compound  space group  case  method  remark  result  experiment
CsRbScTlCl6  F-43m, no. 216  -  PBE  -  reciprocal of the direction-averaged inverse hole effective mass 0.654 m_0  -
baddeleyite TiO2(100) surface  -  9.4 Å thick  rev-vdW-DF2  -  calculated E_gap 2.29 eV  bulk TiO2 (anatase, I41/amd): band gap = 3.2 eV
IrPd3(010) surface  P2_1/m, no. 11  7.7 Å thick  LDA  doubtful: it includes the strain energy of another functional's geometry  surface energy per unit area 2.45 J/m2  -
wurtzite CdTe(10-10) surface  P6_3mc, no. 186  16.2 Å thick  PBEsol  doubtful: it includes the strain energy of another functional's geometry  surface energy per unit area 0.24 J/m2  -
Mg2Si  Fm-3m  neutral Si-on-Mg antisite, 24-atom cell  PBEsol  -  maximum local spin moment 0.000 Bohr magnetons  -
TaNbC2(11-20) surface  P-6m2, no. 187  9.1 Å thick  PBEsol  -  DOS near E_F (about ±0.2 eV) 0.569 states/eV per atom  -
InN  -  (11-20) film, about 7 Å thick  PBE0@PBE  -  calculated E_g (direct) 1.776 eV  -
ZnCd7S4Se3Te  Pm  -  PBE  -  cell volume per atom 27.8 A^3/atom  -
CoNiSi4  P4/mmm  Ru substituting for Co, 1 in 4  PBEsol  doubtful: it includes the strain energy of another functional's geometry  substitution energy 0.92 eV  -
WVS2Se2  P3m1  neutral Se-on-W antisite, 24-atom cell, from the pure elements  PBE  doubtful: it includes the strain energy of another functional's geometry  E_f 5.78 eV  -
HfTi4N5(001) surface  Immm, no. 71  15.1 Å thick  PBEsol  -  average nearest-neighbour interatomic distance 2.065 Å; film thickness measured between the outermost atomic centers 13.58 Å; minimum atomic pair distance r_min 1.988 Å  -
layered hexagonal AlN  P6_3/mmc, no. 194  H_i^{×}, N-rich limit, 48-atom supercell  BLYP+D3  doubtful: it includes the strain energy of another functional's geometry  E_f 3.10 eV  -